Calculated properties

1. Sn5S3Se7 in Cm: PBE+D3(BJ) calculated direct band gap 0.794 eV
2. rock-salt ZnO in Fm-3m, +1% biaxial strain in the (001) plane: hybrid DFT (HSE06) calculated direct band gap 3.810 eV [lab value: unstrained ZnO (P63mc): band gap = 3.3 eV (298 K)]
3. SnS2 (stannic sulfide) in I-42d: PBE+D3 calculated direct band gap 1.625 eV [lab value: SnS2 (P-3m1): smallest direct gap = 2.88 eV (optical measurement)]
4. Ge2SnTiO6 in P4/mmm: MS2 calculated direct band gap 1.897 eV
5. Mg6SeTe5 in Cmmm: HSE06@PBE calculated direct band gap 1.257 eV
6. HfZrO4 (hafnium zirconate) in P-4m2, +0.8% biaxial strain in the (001) plane: DFT (r2SCAN) calculated direct band gap 4.814 eV
7. barium zirconium titanium oxide (Ba2ZrTiO6) in P4/mmm: DFT-PBEsol calculated direct band gap 1.988 eV
8. potassium tantalum niobium oxide (K2TaNbO6) in Amm2: DFT-PBE calculated direct band gap 1.950 eV
9. Zn6S3SeTe2 in P3m1: r²SCAN+D3(BJ) calculated direct band gap 0.965 eV
10. alpha-AlF3 in R-3c, +2% biaxial strain in the (0001) plane: DFT-PBE calculated direct band gap 7.312 eV [lab value: unstrained AlF3 (R-3c): band gap = 11.0 eV (approximate value)]
11. chalcopyrite-type LiPN2, -1.5% biaxial strain in the (001) plane, other dimensions held: optB88-vdW calculated direct band gap 4.682 eV
12. HfGe4SiN8 in R3m, +0.8% biaxial strain in the (10-10) plane: DFT-PBEsol calculated direct band gap 1.782 eV
13. willemite-II trisilicon tetranitride, +2.4% uniaxial strain along [111]: HSE06@PBE calculated direct band gap 5.460 eV [lab value: unstrained Si3N4 (cubic spinel, Fd-3m): band gap = 4.8 eV (powder, soft X-ray absorption and emission spectroscopy)]
14. gallium aluminum oxide (GaAl3O6) in R-3, +3% uniaxial strain along [0001]: PBE0@PBE calculated direct band gap 6.895 eV [lab value: GaAl3O6 (alloy, R-3c): band gap = 7.88 eV (film, XPS energy-loss onset)]
15. cubic BaTiO3 in Pm-3m: DFT-PBE calculated direct band gap 1.936 eV [lab value: band gap = 3.41 eV (thermal gap from high-temperature equilibrium conductivity (above 600 C), conductivity minimum vs PO2)]
16. GeSi2O6 in C222, +1.5% uniaxial strain along [001]: DFT-PBE calculated direct band gap 4.829 eV